Simulation summary

DyGa3 (Pm-3m) was studied in r2SCAN, where its shear elastic modulus equals 41 GPa and its elastic modulus equals 105 GPa. PrNdSb (I4/mmm) was studied in rev-vdW-DF2, where its density equals 7.34 g/cm³, its energy relative to competing phases equals 6 meV/atom and its DOS(E_F) equals 1.28 per eV per atom. Within r2SCAN, Ba3PbBi2O9 (C2/m) is found to have a volume per atom of 16.3 Å^3/atom. LuTaO4 (P2/c) was studied in r2SCAN with the gap of HSE06, with independent particles, where its max. principal RI (λ = 633 nm) equals 2.12. Within r2SCAN, La2MgGeO6 (R-3) is found to have an a-axis lattice thermal conductivity at 300 K (r2SCAN, phonon BTE) of 2.73 W m⁻¹ K⁻¹, a lattice thermal cond. κ_latt ∥ b (T = 300 K, r2SCAN, Boltzmann eq.) of 2.73 W m⁻¹ K⁻¹, a lattice thermal conductivity along [001] at 300 K obtained by solving the BTE with r2SCAN force constants of 3.80 W m⁻¹ K⁻¹, a Λ at κ_cum/κ_L = 0.5 (r2SCAN phonon BTE, 300 K) of 6.4 nm, an isotopically pure average lattice thermal conductivity at 300 K (r2SCAN, BTE) of 3.12 W m⁻¹ K⁻¹ and a τ_4ph⁻¹/τ_tot⁻¹ for heat-carrying modes (r2SCAN-BTE, T = 300 K) of 16.7 %. In experiments on CuTaO3 (R-3c), the band gap is 2.23 eV (powder, diffuse reflectance). Within r2SCANh, CuTaO3 (C2/m) is found to have a calculated bandgap of 2.60 eV. Within r2SCAN, Fe4CoAl2 (R-3m) is found to have a volume per atom of 12.0 Å^3/atom. The (001) surface of BiSb2Se4 (Cmcm) was studied in r2SCAN+rVV10, where its E_vac − E_F equals 4.19 eV. Within r2SCAN, Sn3GeO5 (P21) is found to have an E_f of -1.47 eV/atom. LiHgI3 (Cmc21) was studied in r2SCAN, of the electrons alone, at long wavelengths, where its double refraction equals 0.224 and its refractive index equals 2.176. Within r2SCAN, Sr4(CN2)N2 (Pnma) is found to have a density of 4.12 g/cm³, an energy relative to competing phases of -9 meV/atom and an atomisation energy per atom of 4.61 eV/atom. Within r2SCAN, Tm3GeC (Cmcm) is found to have an E_f of -0.75 eV/atom. Ti2Cu (I4/mmm) was studied in r2SCAN, where its density equals 5.80 g/cm³, its atomisation energy per atom equals 4.54 eV/atom and its DOS(E_F) equals 0.445 per eV per atom. Within r2SCAN+U, LiCrMo2O8(01-1) surface (P-1) is found to have a γ_surf of 0.48 J m-2. Experiment gives B (phase not stated) a shear modulus of 201 GPa (ceramic, ultrasonic velocity) and a Young's modulus of 400 GPa. α-B (R-3m) was studied in r2SCAN, where its shear elastic modulus equals 210 GPa and its elastic modulus equals 476 GPa. Within HSE06, LiLa4GaO8 (Cmmm) is found to have a calculated bandgap of 3.56 eV. Within r2SCAN, rocksaline MgMoN2 is found to have a position of the strongest Raman peak above 50 cm⁻¹ of 575 cm^-1, a dS/dΩ of the strongest Raman line with ω > 50 cm⁻¹ of 4410.4 10⁻⁹ per cm and steradian, a Raman efficiency summed over all non-longitudinal modes above 50 cm⁻¹ of 5103.9 10⁻⁹ per cm and steradian, an integrated intensity of the strongest Raman mode normalized to the total spectral area of 86 % and a highest Γ-point phonon frequency without LO–TO splitting of 793 cm^-1. Within HSE06, BiTa2O6F (Imma) is found to have a HSE06 Fermi surface complexity factor for electrons of 0.9, an effective mass m* of electrons along the axis of smallest mass from the HSE06 hybrid functional of 0.62 m_e, a maximum eigenvalue of the electron effective mass tensor at the HSE06 level of 1.39 m_e, a minimum same-k energy spacing from the lowest conduction band to the next near the conduction band minimum in HSE06 of 0.38 eV, an assured Fermi surface complexity factor for electrons from HSE06 of 0.9 and an assured electron density-of-states effective mass (HSE06) of 0.79 m_e. MgCdZn2S4 (I-42m) was studied in r2SCAN+rVV10, where its compression modulus equals 71 GPa. KYBeF6 (P21/m) was studied in DD-RSH-CAM with spin-orbit coupling, where its calculated DD-RSH-CAM E_g(min. direct) − E_g(fundamental) equals 0.06 eV. MgV4W5 (P4/mmm) was studied in r2SCAN, where its volume per atom equals 15.0 Å^3/atom. Within r2SCAN, CaPd2Si (Pnma) is found to have an E_f of -0.85 eV/atom. Within r2SCAN with independent particles and HSE06's gap, Nd2EuS4 (I-42d) is found to have a polarization-dependent absorption edge shift of 0.11 eV, an electronic contribution to the relative permittivity at the independent-particle level of 7.40, a maximum theoretical power conversion efficiency (PCE) of a solar absorber layer 500 nm thick of 27.6 % and an α(589 nm) of 12.87 per μm. Mn3Al2Ge (Cmmm) was studied in r2SCAN, where its volume per atom equals 13.9 Å^3/atom.